First-principles data

Crystal, Space group, Case, Method, Remark, Result, observed
CdS, R3m, "+2.25% biaxial strain in the (0001) plane, other dimensions held", vdW-DF3-opt1, -, calculated smallest direct gap 0.809 eV, "unstrained CdS (hexagonal, P63mc): band gap 2.42 eV"
MoHfSi2C4, P3m1, "+2% (0001) biaxial strain, out-of-plane dimension fixed", HSE03, "doubtful: the average over energy may be far from the value at the Fermi level itself, and can even change the other way", density of states within about 0.2 eV of the Fermi level 0.279 states/eV per atom, -
tin silicide SnSi3, Cmcm, -, PBEsol on HSE06 bands+SOC, -, electron mobility at 300 K (mean over directions) 937.4 cm²/(V s); hole mobility at 300 K (mean over directions) 2377 cm²/(V s), -
sodium germanide Na5Ge2, R-3m, -, SevenNet-0 (machine-learned potential), -, shear modulus (Hill average) 4.80 GPa; Young's modulus (Hill average) 13.13 GPa; elastic constant C11 30.77 GPa; elastic constant C12 14.30 GPa; elastic constant C13 8.99 GPa; elastic constant C33 24.17 GPa, -
ZrSi2C3, Pmm2, -, HLE17, doubtful, mean electron effective mass 0.45 electron masses, -
Zn-Ti-Rh compound Zn3TiRh4, P4/mmm, -, BEEF-vdW, -, density of states within about 0.2 eV of the Fermi level 0.392 states/eV per atom, -
gold silicide Au7Si, Fm-3m, -, rSCAN, -, volume 17.5 Å³ per atom, -
Au-Li-Ag compound Au6LiAg, Cmmm, uniaxial strain ∥ [010]: +0.75%, r2SCAN, -, lattice constant a 5.704 Å; lattice constant b 8.323 Å; lattice constant c 5.732 Å; density 15.82 g/cm³; mean distance to the nearest neighbour 2.837 Å; shortest distance from Ag to its first shell of neighbours 2.852 Å, -
MgCaSrAsP, Cmc21, -, PBEsol, without LO-TO splitting, highest zone-center phonon frequency 309 cm⁻¹, -
Mo2Si3C5, R3m, (0001) in-plane biaxial strain of +1%, r2SCAN, without LO-TO splitting, highest zone-center phonon frequency 840 cm⁻¹, -
Ga4In2PAs5, Pmm2, -, HSE06, -, lattice constant a 4.090 Å; lattice constant b 12.27 Å; lattice constant c 5.793 Å; density 5.224 g/cm³; mean distance to the nearest neighbour 2.458 Å; mean distance from In to its 4 nearest neighbours 2.607 Å, -
Ag2CuCoSr4N2, I4/mmm, -, BEEF-vdW, -, formation energy -0.36 eV per atom, -
L21 SnCuRh2, -, -, LDA, -, density of states within about 0.2 eV of the Fermi level 0.401 states/eV per atom; mean Fermi velocity 5.102 10⁵ m/s, -
sodium lithium indium oxide Na2Li3InO4, C2, -, r2SCAN+D3(BJ)-ATM, doubtful: it includes the strain energy of another functional's geometry, formation energy -1.72 eV per atom, -
Ca2SnGeTe4, P2/m, -, B3LYP, -, volume 33.2 Å³ per atom, -
LiLa2AuO2Te2, P-4m2, -, MACE-MPA-0 (machine-learned potential), -, formation energy -2.15 eV per atom, -
Sn3Ge3N8, R-3m, -, PBEsol, -, elastic Debye temperature 590.8 K, -
chalcopyrite-type SnZnSb2, -, (001) in-plane biaxial strain of +1.2%, PET-OMAD-S (machine-learned potential), -, "energy relative to the unstrained cell 1.576 meV/atom; mean in-plane stress, positive in tension 0.671 GPa", -
RbInS2, R-3m, -, r2SCAN, -, volume 25.4 Å³ per atom, RbInS2 (C2/c): volume 29.33 Å³/atom (diffraction)
Mg2SSe, I-42d, -, PBEsol, -, calculated smallest direct gap 2.829 eV, -
strontium calcium magnesium oxide SrCa2MgO4, Cmmm, -, MACE-MPA-0 (machine-learned potential), -, shear modulus (Hill average) 64.06 GPa; Young's modulus (Hill average) 158.8 GPa; highest zone-centre vibration of the computed cell 465.9 cm⁻¹; Poisson's ratio (Hill average) 0.239; longitudinal speed of sound in a polycrystal 6.973 km/s; transverse speed of sound in a polycrystal 4.083 km/s, -
LiMgBN2, I-4m2, -, r2SCAN, -, static dielectric constant 5.3, -
Ca3LaAl8, P3m1, -, MACE-MPA-0 (machine-learned potential), -, lowest optical phonon at the zone centre (negative if imaginary) 99.39 cm⁻¹, -
InGa3N4, R3m, -, GFN1-xTB (tight binding), -, volume 13.9 Å³ per atom, -